DFT results

1. ZrPtSi$_2$ (R$\bar{3}$m, No. 166): PET-OMat-S (machine-learned potential) volume 17 Å³/atom
2. Pb$_2$MgSSe$_2$ (Imm2, No. 44), +1.5% uniaxial strain along [100]: TM volume 25 Å³/atom
3. Ag2TiSe3 (Imm2): DFT (PBEsol) volume 25 Å³/atom
4. Mg$_5$ZnO$_6$ (P4/mmm, No. 123), at 6 GPa: DFT (PBEsol) volume 9 Å³/atom
5. MgHgTe$_2$ (P$\bar{4}$m2, No. 115): DFT (r2SCAN) volume 35 Å³/atom
6. Bi2AlO4F (C2/m): DFT (r2SCAN) volume 15 Å³/atom
7. Al4TeSe3At4 (P1): r2SCAN+D3(BJ) volume 35 Å³/atom
8. LiO (C2/m), at 6 GPa: DFT (r2SCAN) volume 8 Å³/atom; vs measured: LiO (P63/mmc) at ambient pressure: volume 8.37 Å³/atom (diffraction)
9. CuAl$_4$GaO$_8$ (R3m, No. 160): DFT (r2SCAN) volume 9 Å³/atom
10. Al$_8$AsN$_7$ (F$\bar{4}$3m, No. 216): DFT (PBEsol) volume 12 Å³/atom
11. F (C2/m, No. 12): PBEsol+D3(BJ) volume 14 Å³/atom
12. CsO (Immm): DFT (PBEsol) volume 25 Å³/atom; vs measured: volume 26.11 Å³/atom (diffraction)
13. wurtzite CdS (P6$_3$mc, No. 186): Stillinger-Weber (force field) volume 25 Å³/atom; vs measured: volume 25.12 Å³/atom (diffraction)
14. SrMg$_2$Ti$_2$O$_7$ (Imm2, No. 44): DFT (r2SCAN) volume 11 Å³/atom
15. AgPdSn (Imm2, No. 44): PET-OMat-S (machine-learned potential) volume 19 Å³/atom
16. Ca$_5$SeS$_3$Te (Cm, No. 8): DFT (PBEsol) volume 25 Å³/atom